Q: What does DFT-r2SCAN give for NbTiCN in P3m1 (on the lattice of NbWCN)?
A: The calculated band gap is 0.00 eV.

Task: estimate the DFT-PBEsol result for CaBe$_2$P$_2$ in P$\bar{3}$m1 (same cell size and shape as CaBe$_2$As$_2$).
Answer: calculated band gap 0.75 eV

Task: estimate the vdW-DF-cx result for Sc$_2$Si in P6$_3$/mmc.
Answer: volume 18.7 Å³ per atom

Experimentally, HfC (Fm-3m) at ambient pressure has a Poisson's ratio of 0.18 (298 K) and a Debye temperature of 553 K (from elastic constants, per gram-atom of alloy).
Task: estimate the DFT-PBEsol result for rock-salt HfC in Fm-3m (at 4 GPa).
Answer: Poisson's ratio (Hill average) 0.202, longitudinal speed of sound in a polycrystal 6.409 km/s, transverse speed of sound in a polycrystal 3.915 km/s and elastic Debye temperature 561.9 K

As measured, unstrained InP (cubic (-43m), F-43m) has a band gap of 1.35 eV.
Task: estimate the DFT (LDA) result for zinc-blende InP (+1% axial strain in the [111] direction).
Answer: calculated band gap 0.64 eV

Q: What does DFT (LDA) give for B$_4$AsN$_3$ in P$\bar{4}$3m?
A: The shear modulus (Hill average) is 247.1 GPa, the Young's modulus (Hill average) is 573.7 GPa, the highest zone-centre vibration of the computed cell is 1150 cm⁻¹, the energy of mixing from BN and BAs in the F-43m structure is 680.3 meV/atom, the Poisson's ratio (Hill average) is 0.161 and the Vickers hardness (empirical estimate) is 37.31 GPa.

In the lab, SiC (4H, P63mc) shows a thermal conductivity of 4.9 W/(cm K) (very high purity, lightly n-type). In the lab, SiC (4H, P63mc) at ambient pressure shows a thermal conductivity of 345 W/(m K) (single crystal, along c, 300 K, semi-insulating). In the lab, SiC (6H, P63mc) at ambient pressure shows a thermal conductivity of 4.9 W/(cm K) (in the basal plane, 298 K).
Q: What does PET-MAD-S 1.6 (machine-learned potential) give for SiC in P3m1 (under 2.5 GPa pressure)?
A: The mean lattice thermal conductivity at 300 K is 440.8 W/(m K), the lattice thermal conductivity across the c axis at 300 K is 466.0 W/(m K), the lattice thermal conductivity along the c axis at 300 K is 390.4 W/(m K) and the mean lattice thermal conductivity at 300 K with a single isotope of each element is 488.2 W/(m K).

Q: What does MS2 give for B2 MgPd (remark: doubtful)?
A: The mean Fermi velocity is 5.924 10⁵ m/s.

Task: estimate the DFT-PBEsol result for ordered Sn$_{0.25}$Si$_{0.75}$ in P3m1 ((0001)-plane biaxial strain: -1%).
Answer: volume 22.9 Å³ per atom

Task: estimate the DFT-PBEsol result for antifluorite Rb$_2$S in Fm$\bar{3}$m (under 2 GPa pressure).
Answer: static permittivity 5.6

Q: What does DFT-PBEsol give for PtCu3 in Pm-3m (+2.4% uniaxial strain along [001], other dimensions held)?
A: The mean distance to the nearest neighbour is 2.594 Å, the shortest distance from Pt to its first shell of neighbours is 2.594 Å and the longest distance from Pt to its first shell of neighbours is 2.625 Å.

In experiments on unstrained NbC (Fm-3m), the zone-centre TO phonon is 17 THz (zone-centre optical mode, TO and LO not distinguished).
Q: What does DFT-r2SCAN give for rock-salt NbC in Fm-3m (+1.2% uniaxial strain along [110]) (remark: without LO-TO splitting)?
A: The top optical phonon is 518 cm⁻¹.

Q: What does PBE+rVV10L give for fluorite-type CoSi2 in Fm-3m (+1.5% uniaxial strain along [001])?
A: The density of states within about 0.2 eV of the Fermi level is 0.351 states/eV per atom, the mean Fermi velocity is 7.327 10⁵ m/s, the energy relative to the unstrained cell is 1.026 meV/atom and the uniaxial stress, positive in tension is 1.774 GPa.

Task: estimate the DFT-PBEsol result for LaCu$_2$ in P6/mmm (under 2.5 GPa pressure) (remark: doubtful).
Answer: resistivity at 300 K 18.8 μΩ cm

Task: estimate the PET-OMat-S (machine-learned potential) result for ZrSiC$_2$ in P3m1.
Answer: shear modulus (Hill average) 57.26 GPa, Young's modulus (Hill average) 153.5 GPa, elastic constant C11 265.6 GPa, elastic constant C12 99.56 GPa, elastic constant C13 117.0 GPa and elastic constant C33 247.2 GPa

Task: estimate the PET-OMAD-S (machine-learned potential) result for D022 TiAl3 in I4/mmm (remark: without LO-TO splitting).
Answer: top optical phonon 334 cm⁻¹

Task: estimate the DFT-PBEsol result for ordered Cs$_{0.75}$Rb$_{0.25}$F in Pm$\bar{3}$m (remark: doubtful).
Answer: hole mass (harmonic mean over directions) 1.728 m_e

Experimentally, RbI (Fm-3m) has a volume of 49.47 Å³/atom (diffraction).
Task: estimate the DFT-PBEsol result for CsCl-type RbI in Pm-3m.
Answer: volume 41.3 Å³ per atom

Q: What does DFT-PBEsol give for Mg$_8$PbSi$_3$ in Pm$\bar{3}$m?
A: The transverse speed of sound in a polycrystal is 3.543 km/s and the elastic Debye temperature is 413.8 K.

Q: What does DFT-PBEsol give for Zr$_2$CN in P4/mmm?
A: The bulk modulus is 254 GPa.

Q: What does DFT-PBEsol give for ScInAlN$_3$ in P3m1?
A: The shear modulus (Hill average) is 127.4 GPa, the Young's modulus (Hill average) is 318.6 GPa, the elastic constant C11 is 406.8 GPa, the elastic constant C12 is 133.7 GPa and the elastic constant C13 is 99.19 GPa.

Task: estimate the DFT-r2SCAN result for AlBN$_2$ in P3m1 (-2.25% axial strain in the [1$\bar{1}$00] direction).
Answer: hole mass (harmonic mean over directions) 0.833 m_e

When NaI (Fm-3m) at ambient pressure is measured, the bulk modulus is 15.1 GPa (piston volume).
Q: What does DFT-PBEsol give for NaI in Fm-3m (at 1.5 GPa)?
A: The bulk modulus is 25 GPa.

Task: estimate the PBE+rVV10L result for Ta$_2$W$_3$ in R$\bar{3}$m.
Answer: energy of formation -0.11 eV per atom

Task: estimate the PBE+D3 result for rock-salt NaF (-1% axial strain in the [110] direction).
Answer: hole mass (harmonic mean over directions) 2.411 m_e, energy relative to the unstrained cell 0.268 meV/atom and uniaxial stress, positive in tension -0.676 GPa

Experiment gives YB6 (CaB6 type, Pm-3m) at ambient pressure a = 4.1 Å (polycrystal, Y-rich phase boundary). Experiment gives YB6 (Pm-3m) at ambient pressure a density of 3.7 g/cm³.
Q: What does DFT-PBEsol give for YB$_6$ in Pm$\bar{3}$m (under 2.5 GPa pressure)?
A: The lattice constant a is 4.057 Å, the density is 3.824 g/cm³, the mean distance to the nearest neighbour is 1.807 Å, the shortest distance from Y to its first shell of neighbours is 2.980 Å, the longest distance from Y to its first shell of neighbours is 2.980 Å and the change in volume is -1.367 %.

Q: What does DFT-PBEsol give for Hf$_2$CO in R3m?
A: The lowest optical phonon at the zone centre (negative if imaginary) is 75.06 cm⁻¹.

Experimentally, GaP (F-43m) has an electron mobility of 160 cm²/(V s) (low-field) and a hole mobility of 150 cm²/(V s) (300 K, handbook's upper value for pure samples).
Task: estimate the PBEsol on HSE06 bands with spin–orbit coupling result for zinc-blende GaP in F$\bar{4}$3m.
Answer: electron mobility at 300 K (mean over directions) 281.9 cm²/(V s) and hole mobility at 300 K (mean over directions) 237.9 cm²/(V s)

Q: What does DFT-PBEsol give for VNbC in I$\bar{4}$m2 (same cell size and shape as VMoC)?
A: The mean distance to the nearest neighbour is 1.994 Å and the mean distance from the Nb site to its 3 nearest neighbours is 2.063 Å.

In the lab, PbSe (Fm-3m) shows a volume of 28.67 Å³/atom (298 K, diffraction).
Q: What does DFT (LDA) give for rock-salt PbSe?
A: The volume is 27.4 Å³ per atom.

Task: estimate the DFT-PBE result for TaW in Pm-3m.
Answer: volume 17.0 Å³ per atom

Q: What does PET-MAD-S 1.6 (machine-learned potential) give for ordered Hf$_{0.5}$Zr$_{0.5}$N in P$\bar{6}$m2?
A: The elastic constant C44 is 148.5 GPa, the Poisson's ratio (Hill average) is 0.194, the longitudinal speed of sound in a polycrystal is 6.580 km/s, the transverse speed of sound in a polycrystal is 4.056 km/s and the elastic Debye temperature is 585.6 K.